Calculated properties

According to SevenNet-0 (machine-learned potential), monoclinic HfO2 has a heat of formation of -3.59 eV/atom. In experiments on it, the formation enthalpy is -1144.7 kJ/mol, or -3.9547 eV/atom (monoclinic, 298 K).
At the HSE06@PBE level, orthorhombic Cd2SnO4(010) surface (10.0 Å thick) shows an ionisation energy of 7.18 eV.
According to DFT-LDA, Ni3Sn4 (C2/m, #12) has an a-axis length of 12.02 Å, a unit-cell parameter b of 3.993 Å, a unit-cell edge length c of 5.142 Å, a density of 9.079 g/cc, an avg. NN distance rNN of 2.548 Å and a β (conventional cell) of 105.2 degrees. In experiments on it, a = 12.214, b = 4.06, c = 5.219 Å (diffraction, on the paper's own axes) and the density is 8.65 g/cm³ (298 K).
According to PBE+D3, K4ZnP2(11-20) surface (R-3m, #166) (14.2 Å thick) has an E_vac − E_CBM of 2.35 eV.
According to r²SCAN+D4, a P_O center in montroydite (HgO) (Pnma, #62) (1 out of 16) (remark: doubtful: it includes the strain energy of another functional's geometry) has an energy of substitution of 2.09 eV.
According to DFT (PBEsol), NiCu2(110) surface (Immm, #71) (10.2 Å thick) has a work function Φ of 5.09 eV.
According to Stillinger-Weber (force field), a sheet of MoSeTe has a mean in-plane stiffness (2D Young's modulus) of 88.78 N/m.
According to PBE+D3, Ca2SnO4 (Pbam) has an average volume per atom of 13.4 A^3/atom. When it is measured, the volume is 13.02 Å³/atom (diffraction).
At the r2SCAN meta-GGA level, a Si_Al center in InGaAlAs3 (P3m1, #156) (Si doping level: 25%) (remark: doubtful) shows a total spin magnetic moment of the cell of 0.442 Bohr magnetons and a largest local spin magnetic moment μ_spin of 0.071 Bohr magnetons.
At the r2SCAN meta-GGA level, Mo2CoS4(001) surface (C2/m, #12) (5.4 Å thick) (remark: doubtful: it includes the strain energy of another functional's geometry) shows a surface energy σ of 1.82 J/m^2.
According to DFT (PBE), ordered Hf0.25Ti0.75N(110) surface (P4/mmm, #123) (10.9 Å thick) has a DOS within ~0.2 eV of EF of 0.401 states/eV per atom.
At the PBE+D3 level, Mg2CdSnZn4O8 (P1, #1) (remark: doubtful) shows an effective mass of electrons of 0.76 m₀.
At the rigid-ion Morse (force field) level, alpha-quartz SiO2(0001) surface (P3_221, #154) (7.4 Å thick) shows a surface energy σ of 2.56 J/m^2. Experiment gives SiO2 (quartz, P3121) a mean surface energy of 0.78 J/m² (powder).
At the DFT (PBEsol) level, Pb3CdTe4(11-20) surface (R-3m, #166) (6.7 Å thick) shows a surface energy σ of 0.43 J/m^2.
At the DFT (PBEsol) level, a Cl_O center (next to 1 Sc and 3 Zn) in ScZnInO4 (R3m, #160) (1 out of 16) shows a calculated largest spacing between adjacent energy levels near the Fermi level of 1.740 eV and a calculated energy gap between occupied and unoccupied states of 0.000 eV.
According to DFT (PBE), FeCo4 (I4/mmm, #139) has a bulk modulus K of 201 GPa.
According to rev-vdW-DF2, a Sb_Si center in Si (1 out of 54) (remark: doubtful: it includes the strain energy of another functional's geometry) has an energy of substitution of 1.08 eV.
At the DFT (PBE) level, Zn4CdSSe2Te2 (Cm, #8) shows a calculated band gap of 0.77 eV.
At the DFT (PBE) level, Na2S(010) surface (Pnma, #62) (6.5 Å thick) shows an E_vac − E_CBM of 2.32 eV.
At the PBE+D3(BJ) level, a Br_Se center (site 1 of 4) in ordered W0.75Mo0.25Se2 (Pmm2, #25) (1 out of 16) (remark: doubtful) shows a total spin magnetic moment of the cell of 0.164 Bohr magnetons and a largest local spin magnetic moment μ_spin of 0.034 Bohr magnetons.
According to DFT (PBE), a neutral In vacancy (4-fold site) in In3Te4 (Fd-3m) (28-atom cell, In-rich) (remark: doubtful: it includes the strain energy of another functional's geometry) has an E_f of -0.24 eV.
According to DFT (PBE), Ta2WMoP4 (Cm, #8) (remark: doubtful: it includes the strain energy of another functional's geometry) has a heat of formation of -0.72 eV/atom.
At the DFT-LDA level, Ge5C (I-4m2, #119) shows a DOS within ~0.4 eV of EF of 0.096 states/eV per atom.
According to DFT (PBEsol), MgHg3ZnTe5 (Imm2) has an a-axis length of 4.543 Å, a unit-cell parameter b of 4.544 Å, a unit-cell edge length c of 31.92 Å, a density of 6.701 g/cc, an avg. NN distance rNN of 2.758 Å and a minimum atomic pair distance r_min of 2.667 Å.